First-principles data

* Sn4Zn2S3Se3 [C2/m], at 3 GPa: SOGGA density of states within about 0.4 eV of the Fermi level 0.172 states/eV per atom
* CdCr₂SnO₆ [R3, No. 146]: DFT-PBEsol shear modulus (Hill average) 79.72 GPa, Young's modulus (Hill average) 209.1 GPa, elastic constant C11 327.4 GPa, elastic constant C12 163.9 GPa, elastic constant C13 128.4 GPa, elastic constant C33 217.8 GPa
* Cr7Ga [I4/mmm]: DFT-r2SCAN (remark: doubtful) lowest optical phonon at the zone centre (negative if imaginary) 164.6 cm⁻¹
* beta-tungsten monoboride, ε_[010] = -0.8%, uniaxial: DFT-PBEsol volume 10.3 Å³ per atom [experiment: unstrained WB (I41/amd): volume = 10.27 Å³/atom (diffraction)]
* Ba₃SiN₃ [R3̄, No. 148]: PBEsol0 calculated band gap 1.04 eV
* ordered HfPtS₁.₅Se₂.₅ [P3m1, No. 156], ε_[11̄00] = -1%, uniaxial: rev-vdW-DF2 energy relative to the unstrained cell 0.881 meV/atom, uniaxial stress, positive in tension -1.219 GPa
* La₂Al₄Si₄ON [P4/mmm, No. 123]: MS1 density of states within about 0.4 eV of the Fermi level 0.440 states/eV per atom
* ordered In₀.₈₇₅Ga₀.₁₂₅Te₀.₃₇₅Se₀.₆₂₅ [P3m1, No. 156], at 1.5 GPa: PBEsol0 calculated smallest direct gap 1.141 eV
* LaBiCu₂O₄ [P3̄m1, No. 164], keeping the LaYCu₂O₄ lattice: SCAN hole mass (harmonic mean over directions) 2.051 m_e
* Sr₆SnSiNF [F4̄3m, No. 216]: DFT-HSE06 lowest optical phonon at the zone centre (negative if imaginary) -37.70 cm⁻¹
* Ge2SeTe [Cm]: DFT-HSE06 energy of formation -0.11 eV per atom
* WSi₃C₄ [R3m, No. 160]: DFT (LDA) calculated band gap 0.00 eV
* BaSr₂MgAs₂O [I4mm, No. 107]: DFT-r2SCAN hole mass (harmonic mean over directions) 0.425 m_e
* Mg₅Zr₃ [I4/mmm, No. 139], (001)-plane biaxial strain: -3%: DFT-HSE06 calculated band gap 0.00 eV
* PdCu₂Al₃ [P4/mmm, No. 123], (001)-plane biaxial strain: -1.6%: MACE-MPA-0 (machine-learned potential) volume 13.5 Å³ per atom
* TiNiAl₂ [P4/mmm, No. 123]: DFT-PBEsol energy of formation -0.56 eV per atom